| formula | symmetry | case | theory | remark | result | measured |
|---|---|---|---|---|---|---|
| IrZr | Pm-3m | - | LDA (VWN) | doubtful | density of states within about 0.2 eV of the Fermi level 1.032 states/eV per atom; mean Fermi velocity 5.027 10⁵ m/s | - |
| ordered Pt2Si0.25Ge0.75 | P-6m2 | external pressure of 2.5 GPa | DFT-r2SCAN | - | density of states within about 0.4 eV of the Fermi level 0.404 states/eV per atom | - |
| InCu2ScO4 | C2/m | -2.25% (001) biaxial strain | MACE-MPA-0 (machine-learned potential) | - | volume 13 Å³/atom | - |
| Hg4P | R-3m | - | PET-OMat-S (machine-learned potential) | doubtful: it relaxed to a cell whose proportions differ from the given one's by over 8% | volume 24 Å³/atom | - |
| chalcopyrite MgSiN2 | I-42d | - | RPBE | doubtful: it includes the strain energy of another functional's geometry | energy relative to the Pna21 structure 30.05 meV/atom | - |
| 6H-SiC | - | +3% (0001) biaxial strain | MEAM (force field) | - | volume 11 Å³/atom | unstrained SiC (6-layer polytype, P63mc): volume = 10.36 Å³/atom (diffraction) |
| CrPbSi | C2 | - | DFT-PBE | doubtful: it includes the strain energy of another functional's geometry | formation energy 0.4 eV/atom | - |
| PbSe | P63/mmc | - | DFT-r2SCAN | - | hole mass (harmonic mean over directions) 0.256 m_e | PbSe (Fm-3m): hole mass = 0.34 m_e (weighted average) |
| ordered MnS0.5Te0.5 | Pm | uniaxially strained by -0.75% along [100] | DFT-HSE06 | - | largest spin moment on one atom 4.271 μB | - |
| SnGaTi6 | P-6m2 | - | DFT-r2SCAN | doubtful: it includes the strain energy of another functional's geometry | formation energy -0.3 eV/atom | - |
| ordered PtGe0.125Si0.875 | Cm | +1% (010) biaxial strain | DFT-PBEsol | - | volume 15 Å³/atom | - |
| Hg3Ni4Si3 | Pm | - | DFT (LDA) | - | density of states within about 0.2 eV of the Fermi level 0.286 states/eV per atom | - |
| Sc2GeTiO7 | Cm | - | DFT-PBE | - | formation energy -2.9 eV/atom | - |
| Fe2Cs2Cl3I3 | Cm | - | LAK | doubtful: the gap is so narrow that the bands may be crossed or inverted | calculated band gap 0.1 eV | - |
| Cu4ScY3 | Im-3m | -1.5% (001) biaxial strain | DFT-PBEsol | - | density of states within about 0.2 eV of the Fermi level 0.650 states/eV per atom | - |
| Pt3As2Se2 | I213 | - | DFT-PBE | - | calculated band gap 0.0 eV | - |
| Ge5Si | P3m1 | at 1 GPa | Tersoff (force field) | - | volume 22 Å³/atom | - |
| CuMo | P4/mmm | - | DFT-PBEsol | - | calculated band gap 0.0 eV | - |
| SnO | Pmn21 | +1.2% (010) biaxial strain | rVV10 | - | volume 20 Å³/atom | unstrained SnO (P4/nmm): volume = 17.48 Å³/atom (diffraction) |
| rock-salt HfC | - | - | PET-OMAD-S (machine-learned potential) | without LO-TO splitting | highest zone-center phonon 399 cm-1 | - |
| Al6WNb | P4/mmm | - | r2SCAN+SOC | - | formation energy -0.3 eV/atom | - |
| Nb2Ti2CN3 | Pmmm | uniaxially strained by +1% along [010] | DFT-PBEsol | - | volume 10 Å³/atom | - |
| GeO2 | I41/amd | - | DFT-PBE | - | volume 11 Å³/atom | GeO2 (P42/mnm): volume = 9.23 Å³/atom (diffraction) |
| W2S3Te | Imm2 | - | DFT (LDA) | - | volume 19 Å³/atom | - |